1. In₃GaN₄ (Pmmm, #47), P = 3 GPa: DFT (PBEsol) theoretical electronic band gap 0.0 eV
2. Ge2SbAuTe5 (P3m1), -2% biaxial strain in the (0001) plane: rev-vdW-DF2 cell parameter a 4.160 Å, unit-cell edge length c 16.36 Å, mass density 7.464 g/cm³, avg. NN distance rNN 2.924 Å, shortest bond length from Ge to its first coordination sphere 2.923 Å, maximum first-shell Ge–neighbour separation r_max 2.998 Å
3. Ga₅AlSb₆ (C222, #21), ε_biax = -3% in the (001) plane: PET-MAD-S 1.6 (machine-learned potential) strain energy 12.58 meV/atom, avg. in-plane stress (+ = tension) -2.475 GPa
4. IrRhPt₆ (P-6m2, #187): r2SCAN meta-GGA V/N 15 Å^3/atom
5. CdCu₃O₄ (P3m1, #156): PW91 (remark: doubtful) V/N 13 Å^3/atom
6. NiCo₅Pd₂ (P3m1, #156), ε_biax = -3% in the (0001) plane: r2SCAN meta-GGA electronic density of states near the Fermi level (within about 0.2 eV) 0.758 states/eV per atom, spin polarization P close to the Fermi level -60.77 %, largest on-site spin moment 1.979 μ_B
7. ScTaC2 (R-3m): r2SCAN meta-GGA (remark: doubtful: it includes the strain energy of another functional's geometry) heat of formation -0.9 eV atom⁻¹
8. Mg₂CdZnTe₄ (Pm, #6): PET-OMat-S (machine-learned potential) V/N 34 Å^3/atom
9. L12 Fe₃Ga (Pm-3m, #221), uniaxial strain ε = -0.8% along [001]: DFT (PBE) V/N 12 Å^3/atom; vs experiment: unstrained Fe3Ga (Pm-3m): volume 12.45 Å³/atom (diffraction)
10. Mg₃CdO₄ (Pm-3m, #221), +2% (001) biaxial strain, out-of-plane dimension fixed: DFT (PBEsol) (remark: without LO-TO splitting) maximum zone-center phonon frequency (no LO-TO splitting) 561 cm-1
11. Cd₃Mg₃S₅Se (Cm, #8): PET-OMat-S (machine-learned potential) VRH shear modulus G 17.83 GPa, Young's modulus E in the Hill approximation 47.99 GPa
12. Al₂B₂N₃Sb (Amm2, #38): r2SCAN meta-GGA electronic density of states near the Fermi level (within about 0.2 eV) 0.160 states/eV per atom
13. AgTlTeO3 (Iba2): DFT (PBE) theoretical electronic band gap 2.0 eV
14. ScTaO₄ (I-4m2, #119), uniaxial strain ε = +3% along [100]: r2SCAN meta-GGA electron effective mass m* 0.52 m_e
15. BaAgNiP2 (I-4m2): LAK electronic density of states near the Fermi level (within about 0.2 eV) 0.601 states/eV per atom
16. 2H-Ag: LAK electronic density of states near the Fermi level (within about 0.2 eV) 0.269 states/eV per atom, average Fermi velocity 13.47 10⁵ m/s
17. NaLiLu₂O₄ (I-4m2, #119): DFT (PBEsol) static k value 22
18. Sn3GeSi2N8 (Pm), +2% biaxial strain in the (001) plane: revPBE theoretical minimum direct band gap 1.337 eV
19. YLuO₃ (R-3c, #167): DFT (PBEsol) hole effective mass mh* harmonically averaged over directions 0.859 m_e
20. SnGe (F-43m), -1.5% biaxial strain in the (001) plane: PET-OMAD-S (machine-learned potential) wavenumber of the lowest-lying optical phonon at the Brillouin zone centre (negative if imaginary) 229.7 cm-1
21. Pb₃Hg₃STe₅ (Pmmm, #47): SevenNet-0 (machine-learned potential) (remark: without LO-TO splitting) maximum zone-center phonon frequency (no LO-TO splitting) 108 cm-1
22. CoPtAl₂ (Fm-3m, #225): optB88-vdW Debye temperature from elastic constants 380.7 K
23. InSn (P6₃/mmc, #194), ε_biax = +1% in the (11-20) plane: PBE+D3(BJ) electronic density of states near the Fermi level (within about 0.2 eV) 0.556 states/eV per atom, strain energy 0.646 meV/atom, avg. in-plane stress (+ = tension) 0.362 GPa
24. PdAu₄Cu₃Sn₄ (C2/m, #12), P = 3 GPa: DFT (PBEsol) electronic density of states near the Fermi level (within about 0.4 eV) 0.327 states/eV per atom